{"formula": "KRuO3", "sg": "No. 221", "xc": "PET-OMat-S (machine-learned potential)", "bulk modulus K [GPa]": 159}
{"formula": "ScSb", "sg": "P63/mmc", "case": "started as wurtzite", "xc": "GGA-PBEsol", "bulk modulus K [GPa]": 53, "measured": "ScSb (Fm-3m): bulk modulus 58 GPa (powder, synchrotron X-ray diffraction under pressure)"}
{"formula": "Zr2AlC MAX phase", "sg": "P63/mmc", "xc": "GGA-PBEsol", "bulk modulus K [GPa]": 132}
{"formula": "Ca3In4O9", "sg": "No. 155", "xc": "SevenNet-l3i5 (machine-learned potential)", "bulk modulus K [GPa]": 122}
{"formula": "NbRu2Pt", "sg": "No. 123", "xc": "PET-OMat-S (machine-learned potential)", "bulk modulus K [GPa]": 257}
{"formula": "L12 YPd3", "sg": "Pm-3m", "xc": "rev-vdW-DF2", "bulk modulus K [GPa]": 137}
{"formula": "ordered InSe0.5S0.5", "sg": "No. 8", "xc": "HSE06+D3", "remark": "doubtful: it relaxed to a cell whose proportions differ from the given one's by over 8%", "bulk modulus K [GPa]": 22}
{"formula": "Mn3Ir2PdNi6", "sg": "Pmm2", "xc": "PET-OMat-S (machine-learned potential)", "bulk modulus K [GPa]": 173}